Computed values

When intermetallic Pt2AuCu3 (P4/mmm, tetragonal) is calculated with HSE06, the density of states within about 0.2 eV of the Fermi level is 0.207 states/eV per atom. When ordered TiAgCuIn0.5Al0.5 (P-4m2, tetragonal) is calculated with PET-OMat-S (machine-learned potential), the bulk modulus is 114 GPa. When iridium indium sulfide (IrInS) (Pmn21, orthorhombic) is calculated with r²SCAN, the energy of formation is -0.40 eV/atom. We ran revM11 on InB5P6 (R3, rhombohedral) and found that its calculated smallest direct gap is 6.556 eV. We ran r²SCAN+SOC on hafnium indium nitride (HfInN2) (P4/mmm, tetragonal) and found that its volume is 12.4 Å³/atom. We ran PBEsol on yttrium niobium oxide (YNbO4) (Cmmm, orthorhombic) and found that its calculated band gap is 2.32 eV. Experiment gives YNbO4 (C2/c) an optical gap of 4.4 eV (at an unstated temperature, from Tauc plots of transmittance, on a single crystal). When ordered ZnSe0.6Te0.4 (Imm2, orthorhombic) is calculated with r²SCAN, the energy of formation is -0.72 eV/atom. We ran r²SCAN on tin lead silicide (Sn2Pb3Si3) (Cmm2, orthorhombic) (+0.5% equibiaxial strain in (001)) (remark: without LO-TO splitting) and found that its top optical phonon is 364 cm-1.